formula & space group & case & functional & remark & highest Γ-point phonon frequency [cm^-1] & experimental value \\
\hline
Cu3SbS4 & P-43m & on the lattice of Cu3AsS4 & DFT-PBEsol & without LO-TO splitting & 343 & Cu3SbS4 (I-42m): highest zone-centre phonon = 340 cm⁻¹ (nanostructure, micro-Raman) \\
TaO$_2$ (tantalum(IV) oxide) & P$\bar{3}$m1, trigonal & - & rev-vdW-DF2 & without LO-TO splitting & 578 & - \\
Au$_2$Cu & P4/nmm, tetragonal & - & HSEsol & without LO-TO splitting & 212 & - \\
ordered Ga$_{0.5}$Al$_{0.5}$BN$_2$ & Pm, monoclinic & - & DFT-r2SCAN & without LO-TO splitting & 1016 & - \\
Ag$_2$BaPd & R$\bar{3}$m, rhombohedral & - & DFT-HSE06 & without LO-TO splitting & 159 & - \\
AgInSnTe3Se & P1 & - & PBE0-1/3 & without LO-TO splitting & 225 & - \\
ordered In$_{0.5}$Ga$_{0.5}$As$_{0.75}$Sb$_{0.25}$ & Amm2, orthorhombic & - & DFT-PBEsol & without LO-TO splitting & 233 & - \\
AlCo$_3$W$_2$ & Cmmm, orthorhombic & - & DFT-HSE06 & without LO-TO splitting & 453 & - \\
GeNi$_3$Zr$_8$ & P422, tetragonal & - & PET-OMat-S (machine-learned potential) & without LO-TO splitting & 228 & - \\
B2 YZn & - & at 2 GPa & PET-OMAD-S (machine-learned potential) & without LO-TO splitting & 157 & - \\
Ge$_5$HfN$_8$ & R$\bar{3}$m, rhombohedral & - & PET-MAD-S 1.6 (machine-learned potential) & without LO-TO splitting & 876 & - \\
CsBiS2 & R3m & - & MACE-MPA-0 (machine-learned potential) & without LO-TO splitting & 232 & - \\